[LDA] As2GaIn5N4 in Cm: formation enthalpy = -0.25 eV atom⁻¹
[r2SCAN] Bi2La in Cmce, (110) face, slab thickness = 6.9 Å (remark: doubtful: it includes the strain energy of another functional's geometry): E_surf = 0.60 J/m2
[PBE] BW2 in I4/mcm, neutral point defect H_{i}, 24-site supercell, μ_W at the W-rich limit (remark: doubtful: it includes the strain energy of another functional's geometry): defect formation enthalpy ΔHf = 0.92 eV
[optB88-vdW] MoS2Se2W in P-6m2, point defect Bi_{Mo}, 1 out of 4: substitutional energy = 5.69 eV
[PBEsol] fluorite-type CoSi2 in Fm-3m, (110) surface, 9.4 Å film: E_vac − EF = 4.93 eV; vs expt.: CoSi2 (Fm-3m): work function 4.62 eV (polycrystal)
[HSE06] CaF2Na2O in P4/mmm, point defect La_{Ca}, 1 in every 4, with +1% equibiaxial strain parallel to (001) in the ordered crystal's frame (remark: doubtful: the moment doesn't fit the electron count, so bands are partly filled on this k-mesh): calculated largest spacing between adjacent energy levels near the Fermi level = 2.942 eV, calculated E_LUMO − E_HOMO = 0.000 eV, cell spin magnetic moment = 0.750 μ_B, highest spin magnetic moment among all atomic sites = 0.015 μ_B
[LDA] OZn in P3m1, neutral point defect V_{Zn}, 36 atoms per supercell: average outward relaxation of the first-neighbor shell around the defect = 0.197 Å, largest displacement magnitude among host-lattice atoms = 0.308 Å
[PBE+D3] AlHg2In3Se8 in C2: directional harmonic mean hole mass ⟨1/mh*⟩⁻¹ = 0.214 m0
[r2SCAN] SbTeTh in P4/nmm, (100) face, slab thickness = 6.6 Å: E_vac − EF = 3.65 eV
[LDA] alpha-quartz GeO2 in P3221: volume = 12.8 Å³ per atom; vs expt.: volume 13.53 Å³/atom (diffraction)
[PBE+D3(BJ)] Hg2SeTe in P3m1, (11-20) face, slab thickness = 4.4 Å: E_vac − E_VBM = 5.19 eV
[PBE] MgAgAs-type AuPbY, (110) face, slab thickness = 7.1 Å: density of states within about 0.2 eV of the Fermi energy = 0.949 states/eV per atom